MACE-MPA-0 (machine-learned potential) run on PbSi₅C₅Sn (space group P3m1) finished: VRH shear modulus G = 38.05 GPa, polycrystalline Young's modulus (Hill) = 100.3 GPa, c11 = 257.8 GPa, c12 = 85.17 GPa, c13 = 22.50 GPa, c33 = 127.7 GPa
PET-OMat-S (machine-learned potential) run on Pt₃Co₃Fe₂ (space group P4mm) finished: VRH shear modulus G = 88.54 GPa, polycrystalline Young's modulus (Hill) = 220.2 GPa, c11 = 215.1 GPa, c12 = 101.1 GPa, c13 = 110.5 GPa, c33 = 213.7 GPa
DFT-PBE run on BiNaSSe (space group R3m) finished: VRH shear modulus G = 22.16 GPa, polycrystalline Young's modulus (Hill) = 55.49 GPa, c11 = 78.27 GPa, c12 = 23.52 GPa, c13 = 21.62 GPa
PET-MAD-S 1.6 (machine-learned potential) run on Pd₃YGe (space group P4mm) finished: VRH shear modulus G = 37.75 GPa, polycrystalline Young's modulus (Hill) = 102.2 GPa, c11 = 165.6 GPa, c12 = 68.52 GPa, c13 = 101.3 GPa, c33 = 182.1 GPa
DFT-PBEsol run on AlGaP₂ (space group R3m) finished: VRH shear modulus G = 49.02 GPa, polycrystalline Young's modulus (Hill) = 123.5 GPa, c11 = 160.4 GPa, c12 = 53.46 GPa, c13 = 43.88 GPa
PET-OMat-S (machine-learned potential) run on Ti (space group Fm-3m) finished: VRH shear modulus G = 34.29 GPa, polycrystalline Young's modulus (Hill) = 90.74 GPa, c11 = 116.0 GPa, c12 = 70.13 GPa, c44 = 44.88 GPa; vs measured: Ti (P63/mmc): shear modulus 46 GPa (ultrasonic pulse-echo), Young's modulus 107 GPa (>99% pure)
GFN1-xTB (tight binding) run on Bi₅PSe₃Te₃ (space group P3m1) finished: VRH shear modulus G = 18.78 GPa, polycrystalline Young's modulus (Hill) = 51.78 GPa, c11 = 97.54 GPa, c12 = 51.54 GPa, c13 = 61.93 GPa, c33 = 91.98 GPa
PET-MAD-S 1.6 (machine-learned potential) run on WTa₂CN₂ (space group Pm) finished: VRH shear modulus G = 155.1 GPa, polycrystalline Young's modulus (Hill) = 395.7 GPa
PET-OMAD-S (machine-learned potential) run on GaB₂N₂P (space group P3m1) finished: VRH shear modulus G = 111.2 GPa, polycrystalline Young's modulus (Hill) = 282.1 GPa, c11 = 317.4 GPa, c12 = 160.5 GPa, c13 = 94.27 GPa, c33 = 507.0 GPa
Stillinger-Weber (force field) run on wurtzite HgTe finished: VRH shear modulus G = 14.44 GPa, polycrystalline Young's modulus (Hill) = 38.89 GPa, c11 = 62.67 GPa, c12 = 33.65 GPa, c13 = 30.61 GPa, c33 = 65.71 GPa; vs measured: HgTe (F-43m): shear modulus 14.7 GPa, Young's modulus 39.4 GPa (290 K, Hill average from single-crystal stiffnesses)
MACE-MPA-0 (machine-learned potential) run on Pd₂Pt₂GeSi₃ (space group Pm) finished: VRH shear modulus G = 58.00 GPa, polycrystalline Young's modulus (Hill) = 154.8 GPa
SevenNet-0 (machine-learned potential) run on TaTiBa₂O₆ (space group P4/mmm) finished: VRH shear modulus G = 84.37 GPa, polycrystalline Young's modulus (Hill) = 214.0 GPa, νH = 0.268, polycrystalline longitudinal sound velocity = 6.065 km s⁻¹, polycrystalline transverse sound velocity = 3.413 km s⁻¹, Debye temperature from elastic wave velocities = 472.0 K
rigid-ion Morse (force field) run on Zr₈CaBa₇O₂₄ (space group Pm-3m) finished: VRH shear modulus G = 102.0 GPa, polycrystalline Young's modulus (Hill) = 257.7 GPa, c11 = 378.2 GPa, c12 = 82.44 GPa, c44 = 79.28 GPa
PBE+D3 run on InGaS2 (space group R3m) finished: VRH shear modulus G = 20.44 GPa, polycrystalline Young's modulus (Hill) = 50.52 GPa, c11 = 89.33 GPa, c12 = 25.89 GPa, c13 = 12.32 GPa
PET-OMat-S (machine-learned potential) run on Sn₂Ni₃Mn₃ (space group P4mm) finished: VRH shear modulus G = 60.27 GPa, polycrystalline Young's modulus (Hill) = 149.5 GPa, c11 = 136.1 GPa, c12 = 61.23 GPa, c13 = 77.48 GPa, c33 = 169.6 GPa
PET-MAD-S 1.6+D3(BJ) (machine-learned potential) run on Li4AgF5 (space group C2/m) finished: VRH shear modulus G = 30.49 GPa, polycrystalline Young's modulus (Hill) = 78.82 GPa
PET-MAD-S 1.6 (machine-learned potential) run on GaBaAgF₆ (space group P312) finished: VRH shear modulus G = 10.43 GPa, polycrystalline Young's modulus (Hill) = 29.41 GPa, c11 = 78.38 GPa, c12 = 69.34 GPa, c13 = 42.43 GPa, c33 = 55.75 GPa
DFT-r2SCAN run on AlGaAsP (space group I2₁2₁2₁) finished: VRH shear modulus G = 50.71 GPa, polycrystalline Young's modulus (Hill) = 126.2 GPa, νH = 0.244, empirically estimated Vickers hardness = 7.657 GPa, polycrystalline longitudinal sound velocity = 6.195 km s⁻¹
DFT-PBEsol run on antifluorite Li₂S finished: VRH shear modulus G = 33.66 GPa, polycrystalline Young's modulus (Hill) = 79.89 GPa, c44 = 34.33 GPa, polycrystalline transverse sound velocity = 4.466 km s⁻¹, Debye temperature from elastic wave velocities = 593.5 K
GFN1-xTB (tight binding) run on AlGa₃As₃Sb (space group P3m1) finished: VRH shear modulus G = 21.88 GPa, polycrystalline Young's modulus (Hill) = 58.43 GPa, c11 = 87.55 GPa, c12 = 52.59 GPa, c13 = 32.43 GPa, c33 = 122.7 GPa
DFT-PBEsol run on AgYSTe (space group Pmm2) finished: VRH shear modulus G = 29.65 GPa, polycrystalline Young's modulus (Hill) = 74.39 GPa, νH = 0.254, polycrystalline longitudinal sound velocity = 3.862 km s⁻¹, polycrystalline transverse sound velocity = 2.217 km s⁻¹
PET-OMat-S (machine-learned potential) run on Fe₃Mn₃HfGe₆ (space group P2) finished: VRH shear modulus G = 82.42 GPa, polycrystalline Young's modulus (Hill) = 204.4 GPa, νH = 0.240, polycrystalline longitudinal sound velocity = 5.271 km s⁻¹, polycrystalline transverse sound velocity = 3.084 km s⁻¹, Debye temperature from elastic wave velocities = 422.9 K
MACE-MPA-0 (machine-learned potential) run on TeMoO₆ (space group P4/mmm) finished: VRH shear modulus G = 106.8 GPa, polycrystalline Young's modulus (Hill) = 263.6 GPa, c11 = 445.2 GPa, c12 = 7.66 GPa, c13 = 28.45 GPa, c33 = 471.1 GPa
PET-OMAD-S (machine-learned potential) run on cubic TiPbO₃ (space group Pm-3m) finished: VRH shear modulus G = 91.62 GPa, polycrystalline Young's modulus (Hill) = 234.2 GPa, E − E(R3m) = 11.80 meV/atom, νH = 0.278, polycrystalline longitudinal sound velocity = 5.974 km s⁻¹, polycrystalline transverse sound velocity = 3.311 km s⁻¹; vs measured: TiPbO3 (P4mm): Young's modulus 81 GPa (298 K); TiPbO3 (perovskite, P4mm): Poisson's ratio 0.2 (ceramic, approximate)
GFN1-xTB (tight binding) run on wurtzite BP (space group P63mc) finished: VRH shear modulus G = 137.1 GPa, polycrystalline Young's modulus (Hill) = 321.0 GPa, c11 = 360.8 GPa, c12 = 76.57 GPa, c13 = 43.21 GPa, c33 = 417.7 GPa; vs measured: BP (F-43m): shear modulus 136 GPa, Young's modulus 362 GPa (polycrystal, nanoindentation)
PET-OMat-S (machine-learned potential) run on AlGa₄InN₆ (space group Cm) finished: VRH shear modulus G = 97.24 GPa, polycrystalline Young's modulus (Hill) = 242.5 GPa, νH = 0.247, empirically estimated Vickers hardness = 14.68 GPa, polycrystalline longitudinal sound velocity = 7.116 km s⁻¹, polycrystalline transverse sound velocity = 4.126 km s⁻¹
PET-OMat-S (machine-learned potential) run on Ge₃S₂Se (space group P2/m) finished: VRH shear modulus G = 33.75 GPa, polycrystalline Young's modulus (Hill) = 85.37 GPa, νH = 0.265, polycrystalline longitudinal sound velocity = 4.713 km s⁻¹, polycrystalline transverse sound velocity = 2.665 km s⁻¹, Debye temperature from elastic wave velocities = 319.7 K
DFT-PBE run on trigonal Te (space group P3₂21) finished: VRH shear modulus G = 16.25 GPa, polycrystalline Young's modulus (Hill) = 39.53 GPa, c11 = 32.83 GPa, c12 = 7.84 GPa, c13 = 21.84 GPa; vs measured: shear modulus 16 GPa (trigonal), Young's modulus 41.4 GPa, C11 33 GPa (single crystal), C12 8.6 GPa (trigonal, single crystal), C13 25.7 GPa (single crystal)
DFT-r2SCAN run on cubic ZrBaO₃ finished: VRH shear modulus G = 100.9 GPa, polycrystalline Young's modulus (Hill) = 251.2 GPa, c12 = 84.91 GPa, c44 = 90.79 GPa, polycrystalline transverse sound velocity = 4.044 km s⁻¹; vs measured: shear modulus 103 GPa, Young's modulus 240.5 GPa (polycrystal, 96% dense, 298 K)
PET-OMat-S (machine-learned potential) run on PrFeS3 (space group Pm-3m) finished: VRH shear modulus G = 22.27 GPa, polycrystalline Young's modulus (Hill) = 61.44 GPa, c11 = 124.6 GPa, c12 = 64.76 GPa, c44 = 18.26 GPa
PET-MAD-S 1.6 (machine-learned potential) run on B1 HfN finished: VRH shear modulus G = 130.2 GPa, polycrystalline Young's modulus (Hill) = 328.8 GPa, c11 = 534.7 GPa, c12 = 79.70 GPa, c44 = 87.97 GPa, νH = 0.263; vs measured: shear modulus 202 GPa (cubic), Young's modulus 420 GPa (ceramic, 298 K, 5% porosity), C11 679 GPa (295 K, neutron scattering), C12 119 GPa (rock salt), C44 150 GPa (rock salt), Poisson's ratio 0.25 (cubic)
PET-OMat-S (machine-learned potential) run on Sn₂ZnCa (space group P4/mmm) finished: VRH shear modulus G = 18.97 GPa, polycrystalline Young's modulus (Hill) = 49.61 GPa, c11 = 63.58 GPa, c12 = 40.83 GPa, c13 = 28.75 GPa, c33 = 63.94 GPa